{"formula": "Ba2Pb2Zr3NbO12", "sg": "No. 107", "xc": "MACE-MPA-0 (machine-learned potential)", "cell volume per atom [Å^3/atom]": 15.0}
{"formula": "TiMoC", "sg": "No. 156", "xc": "DFT (PBE)", "cell volume per atom [Å^3/atom]": 12.6}
{"formula": "Na2In3SnPb2", "sg": "No. 47", "xc": "DFT (PBE)", "cell volume per atom [Å^3/atom]": 27.8}
{"formula": "NaYSe2", "sg": "R-3m", "xc": "r2SCAN meta-GGA", "cell volume per atom [Å^3/atom]": 25.6}
{"formula": "copper monoxide", "sg": "No. 131", "xc": "SevenNet-0 (machine-learned potential)", "cell volume per atom [Å^3/atom]": 11.1, "experiment": "CuO (C2/c): volume 10.13 Å³/atom (diffraction)"}
{"formula": "IrCoGe2", "sg": "No. 4", "xc": "DFT (PBEsol)", "cell volume per atom [Å^3/atom]": 13.4}
{"formula": "ZrTi2N3", "sg": "No. 15", "xc": "MACE-MPA-0 (machine-learned potential)", "cell volume per atom [Å^3/atom]": 10.6}
{"formula": "LiSe", "sg": "No. 194", "xc": "DFT-LDA", "cell volume per atom [Å^3/atom]": 18.0}